DFT-PBEsol run on stannite copper cadmium germanium sulfide finished: elastic stiffness coefficient c13 = 67.66 GPa, elastic stiffness coefficient c33 = 99.37 GPa, elastic stiffness coefficient c44 = 39.47 GPa, Poisson's ratio (Voigt–Reuss–Hill average) = 0.339, isotropic aggregate VP = 5.044 km s⁻¹, polycrystalline transverse sound velocity = 2.488 km s⁻¹
r²SCAN+rVV10 run on SnFeMn₂ (space group F-43m), (110) face, thickness t = 4.2 Å finished: specific surface energy = 1.22 J/m^2
r²SCAN+D3(BJ) run on GaAuS₂ (space group Ibam) finished: atomic volume = 21.5 Å3/atom
DFT-PBEsol run on CsCl-type ruthenium monosilicide (space group Pm-3m), Ti_Si center, site fraction 1/16 finished: ΔE_sub = -0.56 eV
PET-MAD-S 1.6 (machine-learned potential) run on Ca₂BN₂F (space group Pnma) finished: atomic volume = 13.9 Å3/atom; vs experiment: volume 13.91 Å³/atom (diffraction)
DFT-r2SCAN run on Ir₄TiLa₂Ge₃ (space group P-4m2), V_Ge⁰ center (4-fold site), 30 atoms per supercell finished: average outward displacement of the defect's nearest neighbors = -0.053 angstrom, largest host-atom relaxation distance = 0.056 angstrom
DFT-r2SCAN run on SnSi7Ge8 (space group P3m1), neutral O interstitial, 32-atom cell finished: largest host-atom relaxation distance = 0.423 angstrom
DFT-r2SCAN run on WSn₃Cd₃O₁₂ (space group R3), V_Sn⁰ center, 38 atoms per supercell finished: total magnetization of the cell = 4 μB, maximum site-projected spin moment = 0.733 μB